Ga2In2NSb3 (C2, no. 5) / r²SCAN+SOC / calculated gap between filled and empty levels 0.000 eV
Ba2Fe2OSe2F2 (I4/mmm) / r2SCAN / volume 19.1 Å³/atom; vs measured: volume = 19.08 Å³/atom (293 K, diffraction)